- Ta3N5 (space group Imm2): PET-OMAD-S+D3(BJ) (machine-learned potential) volume 11 Å³/atom [lab value: Ta3N5 (Cmcm): volume 12.73 Å³/atom (diffraction)]
- ordered Sn$_{0.5}$Ge$_{0.25}$Si$_{0.25}$ (space group P3m1, no. 156), +0.75% biaxial strain in the (0001) plane: DFT-PBEsol volume 28 Å³/atom
- In2GaAlAs4 (space group P3m1): GFN1-xTB (tight binding) volume 25 Å³/atom
- KYHf$_2$O$_6$ (space group Amm2, no. 38): DFT-r2SCAN volume 14 Å³/atom
- CuAu-type In$_{0.5}$Ga$_{0.5}$As: DFT-PBE volume 27 Å³/atom
- 2H-AgGaO$_2$ (space group P6$_3$/mmc, no. 194): DFT-PBEsol volume 12 Å³/atom [lab value: AgGaO2 (Pna21): volume 13.59 Å³/atom (293 K, diffraction)]
- GaSb (space group I-4m2), -0.75% uniaxial strain along [110]: LAK volume 25 Å³/atom
- CuAl2O2S2 (space group Imma), +1.5% uniaxial strain along [010]: SevenNet-l3i5 (machine-learned potential) volume 13 Å³/atom
- NbGa$_2$ (space group P6/mmm, no. 191): DFT-r2SCAN volume 16 Å³/atom
- tetragonal PtS: optB88-vdW volume 19 Å³/atom [lab value: volume 18.36 Å³/atom (diffraction)]
- NbCu (space group R-3m, no. 166): PET-OMat-S (machine-learned potential) volume 16 Å³/atom
- YSc2AlN4 (space group C2), +1.5% biaxial strain in the (100) plane: PET-MAD-S 1.6 (machine-learned potential) volume 12 Å³/atom